Computed values

orthorhombic Al2 As1 P1 (Pmn21), +2.4% uniaxial strain along [010] | HSE06 | average electron effective mass 0.31 mₑ
monoclinic Mn1 Pd1 S3 Se1 (Cm), +0.8% uniaxial strain along [010] | r²SCAN+rVV10 | net magnetization 0.49 μB per atom
tetragonal Co2 Ga2 Ir1 Ni3 (P-4m2) | PBEsol+SOC | density of states within about 0.2 eV of the Fermi energy 0.932 states/eV per atom | maximum local spin moment 1.454 Bohr magnetons | maximum absolute site-resolved orbital moment m_orb 0.095 Bohr magnetons
tetragonal C2 Mg1 (I4/mmm) | WC | V/N 12.0 Å^3/atom
rhombohedral Mg1 Pb3 S3 Se1 (R3m), +1.5% biaxial strain in the (0001) plane | HSE06 | calculated Eg^dir 1.111 eV | median energy of optical excitations 3.759 eV
tetragonal Al1 Ni6 Se2 (I4mm) | PET-OMat-S (machine-learned potential) | formation energy per atom -0.33 eV atom⁻¹
orthorhombic Co1 Pd1 (Pmma), at 20 GPa | r2SCAN | net magnetization 1.19 μB per atom; vs lab value: Co1 Pd1 (alloy, Fm-3m) at ambient pressure: saturation moment per atom 1.165 μB (magnetic induction)
tetragonal Co5 Fe7 Ni1 Pd1 (P4mm) | EAM (force field) (remark: doubtful: it relaxed to a cell whose proportions differ from the given one's by over 8%) | incompressibility 174 GPa
triclinic C16H22Br6F2N2Sn (P-1) | rVV10 | calculated Eg^dir 1.736 eV; vs lab value: optical gap 2.58 eV
scheelite ScVO4, +1% biaxial strain in the (001) plane, other dimensions held | r2SCAN | strain energy Es 2.513 meV/atom | average in-plane stress (tensile positive) 4.299 GPa
monoclinic Nb6 W1 (C2/m) | PET-OMAD-S (machine-learned potential) | formation energy per atom 0.00 eV atom⁻¹
D022 VAl3 (I4/mmm) | optPBE-vdW | V/N 14.8 Å^3/atom